CsCo2P2 (I4/mmm)
functional: GGA-PBEsol
volume: 18.9 Å³ per atom

Al5N2P3 (R3m)
functional: evGW@r2SCAN
calculated E_gap: 1.27 eV

ordered PbSe0.5Te0.5 (P-3m1, #164)
functional: SG4
volume: 38.2 Å³ per atom

ZrSn2S2Se4 (P3m1, #156)
functional: rVV10
K_0: 35 GPa

ScAl5N6 (P-4m2, #115), (110) plane strained biaxially by +1.6%
functional: GGA-PBEsol
remark: without LO-TO splitting
highest-frequency Γ mode without LO–TO splitting: 822 cm-1

BaLaIr2Ge2 (P4mm, #99)
functional: HSE
remark: doubtful: it relaxed to a cell whose proportions differ from the given one's by over 8%
elastic constant C33: 14.84 GPa
elastic constant C44: 19.88 GPa
Poisson's ratio (Hill): 0.151
polycrystalline P-wave velocity: 2.857 km s⁻¹
v_t (polycrystal): 1.832 km s⁻¹
Debye temperature (elastic): 203.6 K

BaCuAlSi2 (I-4m2, #119)
functional: SevenNet-l3i5 (machine-learned potential)
volume: 20.3 Å³ per atom

Ba2Mg3CdGe4 (C222, #21)
functional: PET-OMat-S (machine-learned potential)
volume: 25.3 Å³ per atom

strontium orthogermanate (Sr2GeO4) (I4/mmm, #139)
functional: GGA-PBEsol
lowest q = 0 optical phonon frequency ν_opt (minus sign if imaginary): 127.1 cm-1
average κ_L at 300 K: 8.070 W m⁻¹ K⁻¹
in-plane (⊥ c) lattice thermal conductivity at 300 K: 8.522 W m⁻¹ K⁻¹
c-axis lattice thermal conductivity at 300 K: 7.166 W m⁻¹ K⁻¹
Tr(κ_L)/3 at 300 K with zero isotopic mass variance: 8.110 W m⁻¹ K⁻¹

CGe2Si2 (R3m, #160)
functional: r2SCAN-L
DOS within ~0.2 eV of E_F: 0.117 states/eV per atom

Ba3ZnO4 (Cmmm, #65)
functional: r²SCAN
E_f: -2.21 eV/atom

LaSc3O6 (R3)
functional: r2SCAN+D3(BJ)-ATM
remark: doubtful
directional harmonic mean hole mass ⟨1/m_h*⟩⁻¹: 2.202 mₑ

A15 V3Pt (Pm-3n, #223), (001) plane strained biaxially by +2.4%
functional: r²SCAN
mass density: 10.22 g cm⁻³
average nearest-neighbor distance ⟨d_NN⟩: 2.464 Å
shortest center-to-vertex distance in the V coordination polyhedron: 2.357 Å
longest V–X distance (X = first-shell neighbor): 2.988 Å
perpendicular strain ε_⊥ along the (001) normal: -1.454 %

BeZn2PbTe4 (P-42m, #111)
functional: r²SCAN
lowest q = 0 optical phonon frequency ν_opt (minus sign if imaginary): 37.58 cm-1

La2Ni3Ge (P-6m2, #187)
functional: r²SCAN
lowest q = 0 optical phonon frequency ν_opt (minus sign if imaginary): 73.72 cm-1

K2NaLiZn2Te4 (C222)
functional: GGA-PBEsol
CBM effective mass: 0.16 mₑ

Zr4RuCu (Cmmm, #65), (100) plane strained biaxially by +1%
functional: HSE
calculated E_gap: 0.00 eV

YCu5As (P4/mmm, #123)
functional: MACE-MPA-0 (machine-learned potential)
lowest q = 0 optical phonon frequency ν_opt (minus sign if imaginary): -27.94 cm-1

Ba2SrCaCd (P4/mmm, #123)
functional: vdW-DF-cx
DOS within ~0.2 eV of E_F: 0.962 states/eV per atom

Ge3Si2C (P3m1), -0.5% biaxial strain in the (10-10) plane
functional: GFN1-xTB (tight binding)
lowest q = 0 optical phonon frequency ν_opt (minus sign if imaginary): 55.28 cm-1

Ca2HfTiSb4 (P2/m, #10)
functional: MACE-MPA-0 (machine-learned potential)
volume: 27.3 Å³ per atom

Ta2CuAs4 (P-4m2)
functional: LAK
DOS within ~0.2 eV of E_F: 0.340 states/eV per atom

CaMgAsO4F (C2/c, #15)
functional: r²SCAN
a: 6.698 Å
lattice parameter b: 8.944 Å
unit cell dimension c: 7.066 Å
mass density: 3.801 g cm⁻³
average nearest-neighbor distance ⟨d_NN⟩: 1.815 Å
conventional unit cell angle β: 113.4 °
experimental value: a = 6.691, b = 8.958, c = 7.577 Å (powder X-ray diffraction, on the paper's own axes), density = 3.77 g/cm³ (tilasite, single crystal)

CsRb2MgBr5 (Immm, #71), (100) plane strained biaxially by -1.5%
functional: GGA-PBEsol
strain energy: 2.014 meV atom⁻¹
average in-plane stress (σ_xx + σ_yy)/2 (tensile > 0): -0.620 GPa